DFT results

Crystal & Symmetry & System & measured & Functional & Result \\
\hline
Cu₄O & C2/c, No. 15 & - & - & r2SCAN & heat of formation -0.27 eV per atom \\
MgScTaO5 & P-1 & - & - & r2SCAN+U & density ρ 5.92 g/cm^3 \\
Li₆Mn₂ON₂S & P-1, No. 2 & - & - & r2SCAN & density ρ 2.72 g/cm^3; decomposition energy (negative if stable) 69 meV per atom; cohesive energy Ec 3.71 eV per atom; D(EF) 0.06 per eV per atom \\
AsF & P21 & - & - & r2SCAN+rVV10 & volume 20.1 Å³/atom \\
W₂FePd & P-1, No. 2 & - & - & the learned potential PET-OMATPES, at its own relaxed structure and not DFT's & V0 (MLIP-relaxed structure) 14.86 Å³/atom; ML-potential energy of formation for structures optimised with the same potential -0.028 eV per atom; ΔE_MLIP vs. competing phases (all phases MLIP-relaxed) 36 meV per atom \\
Ti₅Ge & C2/m, No. 12 & - & - & r2SCAN & volume 16.6 Å³/atom \\
Ti₆Fe₄GeC₆As & Pmm2, No. 25 & double counting: fixed, bands: r2scan, kelvin: 600 & - & r2SCAN+DMFT at 600 K with a fixed double counting, paramagnetic & energy gap from paramagnetic DMFT 0.0 eV; largest persistent on-site moment along one axis in the paramagnetic DMFT solution 1.06 μB; largest equal-time local moment along one axis in DMFT 2.00 μB \\
LaZnSiSb & P1, No. 1 & - & - & r2SCAN+rVV10 & magnetic moment per atom 0.00 Bohr magnetons per atom \\
NbS3-HP & P21/m & (001) surface & - & r2SCAN+rVV10 & E_surf 0.21 J m-2 \\
Cs₂ErInBr₆ & C2/c, No. 15 & - & - & r2SCAN+rVV10 & density ρ 4.62 g/cm^3; decomposition energy (negative if stable) 18 meV per atom \\
BaCo₂NbN₃ & I4/mmm, No. 139 & - & - & r2SCAN & heat of formation -0.65 eV per atom \\
Mn₃Ge & Pm-3n, No. 223 & (211)-oriented surface & - & r2SCAN & work function φ 4.03 eV \\
ThCr₂Si₂ & I4/mmm, No. 139 & (103)-oriented surface & - & r2SCAN & E_surf 1.59 J m-2 \\
Zr₃VPd₄Pb₄ & P-43m, No. 215 & (210)-oriented surface & - & r2SCAN & E_surf 1.41 J m-2 \\
AgFeF₅ & C2/m, No. 12 & - & - & HSE06 & heat of formation -2.04 eV per atom \\
PtSi₂As₄ & P-3, No. 147 & - & - & r2SCAN+rVV10 & volume 21.2 Å³/atom \\
Mg3VO4 & P2/c & - & - & r2SCAN+U & heat of formation -2.81 eV per atom \\
MnFeAl₂Rh₄O₁₂ & P-6m2, No. 187 & - & - & r2SCAN+U & largest site-resolved magnetic moment 3.67 μB; saturation magnetisation μ_0M_s 0.00 T; energy gain of the FM state over the most stable alternative spin configuration -189.2 meV per magnetic atom \\
ZrO(NO3)2 & P21/c & - & - & r2SCAN+rVV10 & density ρ 3.12 g/cm^3; decomposition energy (negative if stable) 91 meV per atom; cohesive energy Ec 4.78 eV per atom \\
orthorhombic LaTiO3 & Pnma & double counting: following, bands: pbesol, kelvin: 600 & LaTiO3 (Pnma): band gap 0.2 eV (300 K, optical conductivity) & PBEsol+DMFT at 600 K, paramagnetic & energy gap from paramagnetic DMFT 0.0 eV; largest persistent on-site moment along one axis in the paramagnetic DMFT solution 0.88 μB; largest equal-time local moment along one axis in DMFT 1.32 μB \\
Mg₅B₄ & P-6m2, No. 187 & - & - & r2SCAN & magnetic moment per atom 0.00 Bohr magnetons per atom \\
V₂Ni₃Si & P6₃/mmc, No. 194 & - & - & r2SCAN & G 121 GPa; Young's modulus E 306 GPa \\
jarandolite (CaB₃O₄(OH)₃) & - & (111)-oriented surface & - & r2SCAN & E_surf 0.56 J m-2 \\
Cs₃Fe₃Os₄O₁₆ & P-43m, No. 215 & - & - & r2SCAN+U & magnetic moment per atom 0.12 Bohr magnetons per atom \\